Compound; Space group; System; Functional; Remark; Result; expt.
ordered Pb2CdS1.5Se1.5; C2/m; +2.25% uniaxial strain along [010], other dimensions held; r2SCAN; -; "energy relative to the unstrained structure 3.884 meV atom⁻¹; uniaxial tensile stress (negative in compression) 2.080 GPa"; -
intermetallic AgAuIn2; Amm2; -; r2SCAN+SOC; -; DOS within ~0.2 eV of EF 0.291 states/eV per atom; -
mercury lead selenide HgPbSe2; P-4m2; +3% biaxial strain in the (110) plane, other dimensions held; PBEsol; -; "energy relative to the unstrained structure 15.39 meV atom⁻¹; mean in-plane stress σ∥ (positive = tensile) 2.293 GPa"; -
intermetallic Ta2Cu; P21/m; -; MS-B86bl; -; DOS within ~0.2 eV of EF 0.928 states/eV per atom; -
ordered Ba0.5Sr0.5Te; R3m; -; GLLB-SC; -; average electron effective mass 0.50 m0; -
wurtzite InP; P63mc; +4.5% shear strain between [11-20] and [0001]; PET-OMAD-S (machine-learned potential); without LO-TO splitting; highest-frequency Γ mode without LO–TO splitting 322 cm-1; unstrained InP (zinc blende, F-43m): highest zone-centre phonon = 302 cm⁻¹ (confocal micro-Raman)
strontium phosphide SrP4; P21/c; -; PBEsol; doubtful: the gap is so narrow that the bands may be crossed or inverted; theoretical electronic band gap 0.09 eV; -
intermetallic MnRh2; C2/m; -; r2SCAN; "not the ground state; without LO-TO splitting"; highest-frequency Γ mode without LO–TO splitting 233 cm-1; -
intermetallic Ta5W; P-3m1; at 16 GPa; HSE06; -; DOS within ~0.2 eV of EF 0.757 states/eV per atom; -
Rb2SeI4; I4/mmm; -; optB88-vdW; -; lowest optical phonon frequency at Γ (imaginary shown as negative) 21.76 cm-1; -
Mg3CdS4; P-43m; -; vdW-DF3-opt2; -; V/N 23.3 Å³/atom; -
zircon-type bismuth vanadium tetraoxide; -; -; PET-OMAD-S (machine-learned potential); -; "average lattice thermal conductivity at 300 K 2.186 W/(m K); κL perpendicular to c at 300 K 1.650 W/(m K); κL,c(300 K) 3.258 W/(m K); average κL at 300 K (isotopically pure) 2.187 W/(m K)"; BiVO4 (C2/c): thermal conductivity = 1.74 W/(m K) (polycrystal, 96% dense, 295 K, laser flash diffusivity with DSC heat capacity)
Be2PAt; I-42d; -; PBEsol; -; V/N 20.3 Å³/atom; -
intermetallic RuRh4Ga5; P4/mmm; on the lattice of RuRh4Al5; r2SCAN+rVV10; -; DOS within ~0.2 eV of EF 0.259 states/eV per atom; -
Hf2Zr2GeSi; C2; -; PET-MAD-S 1.6 (machine-learned potential); -; V/N 19.3 Å³/atom; -
D03-ordered triiron aluminide; -; -; r2SCAN+SOC; -; "DOS within ~0.2 eV of EF 0.928 states/eV per atom; largest atomic spin magnetic moment 2.624 Bohr magnetons; max. abs. orbital moment on a single atom 0.075 Bohr magnetons"; ordered moment = 2.14 μB (for Fe, Fe I site)